{"formula": "orthorhombic NbW3", "sg": "Ama2, orthorhombic", "xc": "PBEsol", "cell volume per atom [Å3/atom]": 16}
{"formula": "tetragonal Nb2Se5", "sg": "I4/mmm, tetragonal", "case": "3 GPa", "xc": "GFN1-xTB (tight binding)", "remark": "doubtful: it relaxed to a cell whose proportions differ from the given one's by over 8%", "cell volume per atom [Å3/atom]": 35}
{"formula": "hexagonal cesium peroxide (CsO)", "sg": "P-62m, hexagonal", "xc": "PBEsol", "cell volume per atom [Å3/atom]": 24, "measured": "CsO (Immm): volume 26.11 Å³/atom (diffraction)"}
{"formula": "hexagonal Bi2K3Li3", "sg": "P-6m2, hexagonal", "xc": "MACE-MPA-0 (machine-learned potential)", "cell volume per atom [Å3/atom]": 35}
{"formula": "trigonal CGe5Pb2Si4", "sg": "P3m1, trigonal", "xc": "PET-OMat-S (machine-learned potential)", "cell volume per atom [Å3/atom]": 22}
{"formula": "antiferrodistortive strontium titanate", "case": "biaxially strained by -3% in the (001) plane", "xc": "PBE", "cell volume per atom [Å3/atom]": 12, "measured": "unstrained SrTiO3 (I4/mcm): volume 11.84 Å³/atom (diffraction)"}
{"formula": "orthorhombic AlCo2Ir", "sg": "Immm, orthorhombic", "case": "uniaxial strain ε = -1.5% along [100]", "xc": "PBEsol", "cell volume per atom [Å3/atom]": 12}
{"formula": "trigonal MoS3SeW", "sg": "P3m1, trigonal", "case": "biaxially strained by -1% in the (0001) plane", "xc": "rev-vdW-DF2", "cell volume per atom [Å3/atom]": 18}